When Nb4S5Se3 (P3m1, No. 156) (under biaxial strain of +3% in the (0001) plane) is calculated with PBE+D3(BJ), the E_strain is 22.48 meV per atom and the average in-plane stress (tensile positive) is 5.934 GPa.
We ran DFT-PBE on MgZnGa4O8 (F-43m, No. 216) (using the MgZnAl4O8 cell parameters) and found that its VRH shear modulus G is 76.40 GPa, its isotropic Young's modulus in the Voigt–Reuss–Hill (VRH) scheme is 208.5 GPa, its c11 is 312.8 GPa, its c12 is 227.3 GPa and its c44 is 112.7 GPa.
We ran PBE0@PBE on InGa3Se2S2 (P3m1, No. 156) (under uniaxial strain of -3% in the [1-100] direction) and found that its calculated smallest direct gap is 2.631 eV.
We ran DFT-r2SCAN on BaTaO3 (Pm-3m, No. 221) (under biaxial strain of +2% in the (111) plane) and found that its lattice constant a is 4.127 Å, its ρ_calc is 8.662 g/cm³, its mean nearest-neighbour distance is 2.227 Å, its shortest center-to-vertex distance in the Ta coordination polyhedron is 2.063 Å, its longest Ta–neighbour distance in the first coordination sphere is 2.063 Å and its strain component in the direction normal to (111) is -1.768 %.
When Ba2LaIrO6 (R-3, No. 148) (under biaxial strain of -1.2% in the (0001) plane) is calculated with revPBE, the DOS within ~0.2 eV of EF is 0.373 states/eV per atom, the spin polarization near EF is -92.10 % and the largest local magnetic moment (spin contribution) is 1.153 μ_B.
We ran SevenNet-0 (machine-learned potential) on ZrNbO4 (P-4m2, No. 115) and found that its lowest zone-center optical phonon frequency (negative if imaginary) is 100.6 1/cm.
When 1H-CaAlSi (under biaxial strain of +1% in the (0001) plane) is calculated with DFT-r2SCAN (remark: without LO-TO splitting), the top zone-centre optical mode is 437 1/cm.
When Ni7Al2Ge2 (P-6m2, No. 187) is calculated with PET-OMat-S (machine-learned potential), the formation energy from the elements is -0.36 eV per atom.
We ran PET-OMat-S (machine-learned potential) on Ga3AlO6 (Cm, No. 8) and found that its volume per atom is 10.6 A^3/atom.
We ran DFT-r2SCAN on SnGe2Si3N8 (C2) (-2.4% biaxial strain in the (001) plane, other dimensions held) and found that its mean nearest-neighbour distance is 1.744 Å, its shortest center-to-vertex distance in the Sn coordination polyhedron is 1.950 Å and its longest Sn–neighbour distance in the first coordination sphere is 1.966 Å.
We ran DFT-PBE on ψ-Au3In2 (under biaxial strain of -1.2% in the (0001) plane) and found that its lattice constant a is 4.639 Å, its unit cell dimension c is 5.820 Å, its ρ_calc is 12.56 g/cm³, its mean nearest-neighbour distance is 2.810 Å, its shortest center-to-vertex distance in the In coordination polyhedron is 2.788 Å and its longest In–neighbour distance in the first coordination sphere is 3.373 Å. As measured, unstrained Au3In2 (P-3m1) has a = 4.537, c = 5.659 Å (X-ray diffraction).
When Ga2BP3 (P3m1, No. 156) is calculated with DFT-PBEsol (remark: doubtful), the one-third of the trace of the high-frequency dielectric tensor is 10.75 and the long-wavelength refractive index n∞ averaged over polarisation directions is 3.278.
We ran PET-MAD-S 1.6 (machine-learned potential) on Al5C3As (P6_3mc, No. 186) (remark: without LO-TO splitting) and found that its top zone-centre optical mode is 879 1/cm.
When AuTlI4 (P2_1/c, No. 14) (under biaxial strain of +1% in the (001) plane) is calculated with rev-vdW-DF2, the lattice constant a is 8.334 Å, the cell parameter along the b axis is 4.906 Å, the unit cell dimension c is 13.80 Å, the ρ_calc is 6.317 g/cm³, the mean nearest-neighbour distance is 2.805 Å and the shortest center-to-vertex distance in the I coordination polyhedron is 2.661 Å.
When Pb2OF5 (C2/m, No. 12) is calculated with DFT-PBE (remark: doubtful), the lowest zone-center optical phonon frequency (negative if imaginary) is 27.86 1/cm.
When MgBeO2 (P3m1, No. 156) is calculated with DFT (LDA) (remark: doubtful), the mh* (harmonic average over directions) is 1.317 m₀.